{"formula": "Sr2CuO3", "sg": "Immm, No. 71", "case": "+1% isotropic strain within the (001) plane", "xc": "PET-OMat-S (machine-learned potential)", "atomic volume [Å³ per atom]": 15.1, "lab value": "unstrained Sr2CuO3 (Immm): volume = 14.54 Å³/atom (diffraction)"}
{"formula": "cubic perovskite SrNbO3", "case": "at a pressure of 5 GPa", "xc": "GGA-PBE", "atomic volume [Å³ per atom]": 13.0, "lab value": "SrNbO3 (Pnma) at ambient pressure: volume = 13.07 Å³/atom (diffraction)"}
{"formula": "Hf2SnSiO8", "sg": "I-4m2, No. 119", "case": "+1% isotropic strain within the (100) plane", "xc": "GGA-PBE", "atomic volume [Å³ per atom]": 12.3}
{"formula": "IrCo3", "sg": "P-6m2, No. 187", "xc": "MACE-MPA-0 (machine-learned potential)", "atomic volume [Å³ per atom]": 12.1}
{"formula": "W2MoO9", "sg": "P-3m1, No. 164", "xc": "r²SCAN", "atomic volume [Å³ per atom]": 13.8}
{"formula": "TaVNbCN2", "sg": "Amm2, No. 38", "case": "+1.5% isotropic strain within the (010) plane", "xc": "r²SCAN", "atomic volume [Å³ per atom]": 11.1}
{"formula": "Al", "sg": "Im-3m, No. 229", "xc": "GGA-PBE", "atomic volume [Å³ per atom]": 16.9, "lab value": "Al (Fm-3m): volume = 16.41 Å³/atom (diffraction)"}
{"formula": "marcasite-type RuSb2", "case": "+2% isotropic strain within the (001) plane", "xc": "TPSS", "atomic volume [Å³ per atom]": 22.1, "lab value": "unstrained RuSb2 (Pnnm): volume = 21.05 Å³/atom (diffraction)"}
{"formula": "Cs2Rb4Mn2O5", "sg": "C2/m, No. 12", "xc": "PBE+U", "atomic volume [Å³ per atom]": 25.9}
{"formula": "SnSiGe2", "sg": "P-4m2, No. 115", "xc": "GGA-PBEsol", "atomic volume [Å³ per atom]": 24.6}
{"formula": "GeSi7C8", "sg": "R3m, No. 160", "xc": "PET-OMAD-S (machine-learned potential)", "atomic volume [Å³ per atom]": 10.5}
{"formula": "SnS2", "sg": "I-42d", "case": "-1.2% biaxial strain in the (001) plane", "xc": "WC", "atomic volume [Å³ per atom]": 27.3}